DFT results

We ran PET-MAD-S 1.6+D3(BJ) (machine-learned potential) on rhombohedral O₆PbSc₂Ti [R32, No. 155] (at 9 GPa) and found that its volume is 11.8 Å3/atom. In the lab, unstrained MoN (P63mc) shows a volume of 10.01 Å³/atom (diffraction). When δ2-molybdenum mononitride (-4.5% uniaxial strain along [1-100]) is calculated with GGA-PBE, the volume is 9.8 Å3/atom. We ran GGA-PBEsol on orthorhombic Nb₂Si₆Ti [C222, No. 21] and found that its volume is 14.2 Å3/atom. We ran GGA-PBE on tetragonal AsCa₂H [P4/mmm, No. 123] and found that its volume is 22.4 Å3/atom. When tetragonal Co₅PtTi₄ [P4/mmm, No. 123] (+1% biaxial strain in the (001) plane) is calculated with GGA-PBE, the volume is 13.2 Å3/atom. Experimentally, unstrained ScPO4 (I41/amd) has a volume of 10.43 Å³/atom (diffraction). When tetragonal scandium(III) phosphate [I4̄, No. 82] (+1.6% biaxial strain in the (001) plane) is calculated with PET-OMAD-S (machine-learned potential), the volume is 21.8 Å3/atom. Experiment gives ZnO (P63mc) a volume of 11.90 Å³/atom (293 K, diffraction). We ran PBE+U on B1 zinc monoxide and found that its volume is 10.1 Å3/atom. Experiment gives HgTe (F-43m) a volume of 33.70 Å³/atom (diffraction). When wurtzite HgTe [P63mc] (started as wurtzite) is calculated with GGA-PBEsol, the volume is 34.6 Å3/atom. When cubic GaIn₃P₄ [P4̄3m, No. 215] is calculated with SevenNet-l3i5 (machine-learned potential), the volume is 24.9 Å3/atom. When tetragonal Fe₂SSe [P4mm, No. 99] is calculated with r2SCAN+rVV10 (remark: doubtful), the volume is 17.0 Å3/atom. When Sc4InN5 [R-3m] (-1% biaxial strain in the (0001) plane) is calculated with MACE-MPA-0 (machine-learned potential), the volume is 11.6 Å3/atom. We ran revTPSS on rhombohedral AlBi₂In [R3m, No. 160] (+1.6% biaxial strain in the (0001) plane) and found that its volume is 36.1 Å3/atom. When orthorhombic O₉Pb₃SnTi₂ [Cmmm, No. 65] is calculated with SevenNet-0+D3(BJ) (machine-learned potential), the volume is 12.8 Å3/atom. When rhombohedral AsIMg₂ [R3m, No. 160] is calculated with PET-OMat-S+D3(BJ) (machine-learned potential), the volume is 30.5 Å3/atom. As measured, Co (Fm-3m) has a volume of 11.17 Å³/atom (diffraction). When fcc cobalt metal is calculated with revTPSS, the volume is 10.5 Å3/atom. When orthorhombic CaSe₃ [Pmm2, No. 25] is calculated with SevenNet-0 (machine-learned potential), the volume is 26.0 Å3/atom. When trigonal BiBr₉Cs₃Sb [P3m1, No. 156] is calculated with PET-MAD-S 1.6 (machine-learned potential), the volume is 39.1 Å3/atom. When rhombohedral Al₂GaInO₆ [R3, No. 146] (+1.6% uniaxial strain along [0001]) is calculated with SevenNet-l3i5 (machine-learned potential), the volume is 10.2 Å3/atom. We ran GGA-PBE on trigonal CdPbSSe [P3m1, No. 156] and found that its volume is 32.8 Å3/atom. We ran GGA-PBE on Tb2Mn6P5 [I4/mmm] and found that its volume is 14.2 Å3/atom. As measured, unstrained MnP (Pnma) has a volume of 12.34 Å³/atom (diffraction). We ran GGA-PBE on orthorhombic manganese monophosphide [Pnma, No. 62] (+1.5% uniaxial strain along [010]) and found that its volume is 12.0 Å3/atom. When tetragonal CrGaMn₂N [P4/mmm, No. 123] is calculated with PET-OMat-S (machine-learned potential), the volume is 11.0 Å3/atom. When rhombohedral gallium sesquitelluride [R3̄m, No. 166] is calculated with vdW-DF-C09, the volume is 26.8 Å3/atom. We ran MACE-MPA-0 (machine-learned potential) on trigonal AlCTaTi [P3̄m1, No. 164] (P-3m1 order with 0% unlike pairs) and found that its volume is 14.1 Å3/atom. We ran SevenNet-0 (machine-learned potential) on tetragonal HfO₈SiSnTi [I4̄m2, No. 119] (at 12 GPa) and found that its volume is 11.0 Å3/atom. When rhombohedral BaPb₃ [R3̄m, No. 166] (+2% uniaxial strain along [0001]) is calculated with PBE+D3(BJ), the volume is 34.5 Å3/atom. We ran PW91 on trigonal CdNSbSi [P3m1, No. 156] and found that its volume is 21.8 Å3/atom. Measurements on ZrN (Fm-3m) find a volume of 11.99 Å³/atom (diffraction). When rock salt zirconium(III) nitride is calculated with PET-MAD-S 1.6 (machine-learned potential), the volume is 12.2 Å3/atom. We ran GGA-PBE on Ni2AgSn [Fm-3m] (+1.6% biaxial strain in the (111) plane) and found that its volume is 15.1 Å3/atom. Experimentally, GaAs (F-43m) has a volume of 22.59 Å³/atom (diffraction). We ran GGA-PBE on wurtzite GaAs [P63mc] and found that its volume is 24.0 Å3/atom. We ran GGA-PBE on monoclinic FeMnO₆P₂ [Cm, No. 8] and found that its volume is 15.6 Å3/atom. We ran GGA-PBE on CoAuCu [P3m1] (at 7.5 GPa) and found that its volume is 13.4 Å3/atom.